Calculated properties

compound	symmetry	case	theory	V/N [Å³/atom]	observed
YMnAl2	Cmcm	-	HSE12s	20.5	-
Hf$_{3}$MoRu$_{2}$	P4/mmm, tetragonal	-	MACE-MPA-0 (machine-learned potential)	17.6	-
Cu$_{2}$HgSnS$_{4}$	I$\bar{4}$2m, tetragonal	+1% uniaxial strain along [110]	PET-OMat-S (machine-learned potential)	21.9	-
YScIn$_{2}$N$_{4}$	C2/m, monoclinic	-1.2% biaxial strain in the (001) plane	MACE-MPA-0 (machine-learned potential)	12.9	-
Ca$_{4}$TeSIBr	P2/m, monoclinic	-	optPBE-vdW	29.5	-
LiBiTi$_{2}$O$_{6}$	Pmm2, orthorhombic	-	HSE06 hybrid DFT	13.2	-
LuO$_{2}$	P$\bar{1}$, triclinic	-	DFT (PBEsol)	12.4	-
ScCuSi	P6$_{3}$/mmc, hexagonal	-0.8% biaxial strain in the (0001) plane	HSE06 hybrid DFT	15.9	-
Y3Zn2Ga	P-3m1	-	r2SCAN meta-GGA	22.7	-
MgHf$_{3}$N	Pm$\bar{3}$m, cubic	-	r2SCAN meta-GGA	17.5	-
InGaSb$_{2}$P$_{4}$	Amm2, orthorhombic	-	HSE06 hybrid DFT	21.5	-
wurtzite AlAs	P63mc	at 2 GPa	DFT-LDA	21.8	AlAs (F-43m) at ambient pressure: volume 22.67 Å³/atom (diffraction)